Simulation summary

Formula, Symmetry, System, experiment, Functional, Theoretical bandgap [eV]
RbK7H2Cl2Br4, Cm, -, -, hybrid DFT (HSE06), 4.8
BiSb3Te6, P21/m, "(010) surface, 6.4 Å film", "bulk BiSb3Te6 (alloy, R-3m): band gap 0.17 eV (FTIR absorption edge)", HISS, 0.4
HfCo4Ge6, I-42m, "(001) face, film thickness 12.8 Å", -, WC, 0.0
B19 MoPt, -, "(110) face, film thickness 5.8 Å", -, rMS-RPBEl, 0.0
YCuBi2, P4/nmm, "(101) face, film thickness 8.1 Å", -, DFT (r2SCAN), 0.0
BaCaZnP2, Cmc21, "(100) surface, 8.3 Å film", -, HSE12s+SOC, 1.4
TaW2Mo, Fm-3m, "(110) face, film thickness 9.0 Å", -, hybrid DFT (HSE06), 0.0
Cs2Na2Mg3CdSb4, Cm, -, -, hybrid DFT (HSE06), 1.1
AlBAs2, R3m, "(11-20) face, film thickness 3.7 Å", -, HISS, 2.0
Sr2NiO3Cl, -, "(100)-oriented film, ~8 Å thick, outermost Ni replaced by Co", -, DFT (r2SCAN), 0.0
HfVS2Te2, P2/m, "2D sheet, 1-layer", -, HSEsol, 0.0
In3Ga2PAs4, Cm, "(010) face, film thickness 6.2 Å", -, hybrid DFT (HSE06), 1.0